DFT results

Within r2SCAN+rVV10, TlInP2 (space group #122) is found to have a density of 6.01 g/cm³, an energy above competing phases of 110 meV/atom and a cohesive energy of 3.11 eV/atom.
Experiment gives Tl2WO4 (phase not stated) a formation enthalpy of -1159 kJ/mol (298 K). thallium(I) tungstate (space group #5) was studied in r2SCAN+rVV10, where its energy of formation equals -1.76 eV/atom.
Within rev-vdW-DF2, ordered W0.5Mo0.5S2 (space group #51) is found to have a volume of 18.0 Å³/atom.
The (01-12) surface of SrLa3Al2Ir2O12 (space group R-3) was studied in DFT (r2SCAN), where its surface energy equals 1.55 J/m2.
BaGeC (space group Cmcm) was studied in DFT-LDA, where its shear modulus equals 34 GPa and its Young's modulus equals 86 GPa.
In the lab, Sr2CaMoO6 (P21/c) shows a volume of 13.79 Å³/atom (diffraction). Within r2SCAN+rVV10, Sr2CaMoO6 (space group P21/c) is found to have a volume of 13.7 Å³/atom.
Within DFT (r2SCAN), a (0001)-oriented Ti2Mo4CoAl surface (space group #166) is found to have a surface energy of 2.66 J/m2.
Within DFT (r2SCAN), ordered Sc2Mg0.5Zn0.5Cu2 (space group #83) is found to have an energy of formation of -0.25 eV/atom.
In experiments on Na3As (hexagonal, P63/mmc), the density is 2.328 g/cm³. sodium arsenide (space group #176) was studied in r2SCAN+rVV10, where its density equals 2.02 g/cm³, its cohesive energy equals 2.09 eV/atom and its states at Fermi level equals 0.027 per eV per atom.
Within DFT (r2SCAN), a (0 1 2)-oriented ordered Hf0.5Ti0.5O2 surface (space group #18) is found to have an adsorption energy of CO on a metal or metalloid ion of -0.63 eV.
Sm2MgZrO6 (space group #14) was studied in hybrid DFT (HSE06), where its energy of formation equals -3.42 eV/atom.
Within DFT (r2SCAN), the (11-21) surface of Zr2Sn (space group P-62m) is found to have a surface energy of 1.57 J/m2.